With SevenNet-0+D3(BJ) (machine-learned potential), we obtain for rhombohedral zinc silicon nitride [R3m, #160] a cell volume per atom of 10.6 Å^3/atom.

With MACE-MPA-0 (machine-learned potential), we obtain for Ti4Si3Ge [Fmmm] (-2.4% uniaxial strain along [001]) a cell volume per atom of 14.8 Å^3/atom.

Measurements on NiNa2O2 (Cmc21) find a volume of 11.84 Å³/atom (diffraction). Calculations on orthorhombic NiNa2O2 [Cmc2_1, #36] with MACE-MPA-0 (machine-learned potential) yield a cell volume per atom of 12.8 Å^3/atom.

Calculations on orthorhombic Al2In2AsSb3 [Pmm2, #25] (+1.6% biaxial strain in the (100) plane) with DFT (r2SCAN) yield a cell volume per atom of 31.1 Å^3/atom.